{"formula": "PtNi3Si4", "sg": "Pm", "case": "+2.4% uniaxial strain along [001]", "xc": "GGA-PBEsol", "atomic volume [Å³ per atom]": 13}
{"formula": "ordered W0.5Mo0.5SSe", "sg": "P3m1", "case": "-0.5% biaxial strain in the (0001) plane", "xc": "GFN1-xTB (tight binding)", "calculated lowest direct bandgap [eV]": 1.332, "measured": "W0.5Mo0.5SSe (alloy, P63/mmc): optical gap 1.74 eV (nanostructure, UV-Vis absorbance)"}
{"formula": "MoSeTe", "sg": "P6_3mc", "xc": "PW91", "electron band mass [mₑ]": 0.50}
{"formula": "ordered AlAs0.5Sb0.5", "sg": "R3m", "xc": "GGA-PBEsol", "calculated lowest direct bandgap [eV]": 0.313}
{"formula": "hexagonal-diamond Ge", "sg": "P6_3/mmc", "case": "-2.4% biaxial strain in the (0001) plane", "xc": "GGA-PBE", "E_strained − E_unstrained [meV atom⁻¹]": 13.56, "⟨σ_∥⟩ (tension positive) [GPa]": -3.929}
{"formula": "Fe7O8", "sg": "R-3m", "case": "-3% uniaxial strain along [0001]", "xc": "r²SCAN", "density of states within about 0.4 eV of the Fermi energy [states/eV per atom]": 0.605, "degree of spin polarisation around E_F [%]": -28.29, "largest on-site spin moment [μ_B]": 3.863}
{"formula": "Ta2O3Se", "sg": "P3m1", "xc": "PBE+D3(BJ)", "density of states at the Fermi level [states/eV per atom]": 1.346}
{"formula": "WS2", "sg": "P6_3/mmc", "case": "at 2 GPa", "xc": "LDA (VWN)", "calculated lowest direct bandgap [eV]": 1.849, "measured": "WS2 (P63/mmc) at ambient pressure: smallest direct gap 2.0 eV (300 K, A exciton transition energy, exciton binding not added)"}
{"formula": "Zr2TiO6", "sg": "Immm", "case": "at 3 GPa", "xc": "rigid-ion Morse (force field)", "lowest optical phonon frequency at Γ (imaginary shown as negative) [cm⁻¹]": 26.13}
{"formula": "SrPbSn2Se6", "sg": "P4/mmm", "case": "on the lattice of BaPbSn2Se6", "xc": "GGA-PBEsol", "density of states within about 0.2 eV of the Fermi energy [states/eV per atom]": 0.429}
{"formula": "ordered Ta0.5Nb0.5N", "sg": "P3m1", "xc": "PET-OMat-S (machine-learned potential)", "atomic volume [Å³ per atom]": 13}
{"formula": "PtHfS2Te2", "case": "two-dimensional (2D) nanosheet", "xc": "optB86b-vdW", "remark": "doubtful", "electron work function [eV]": 4.6}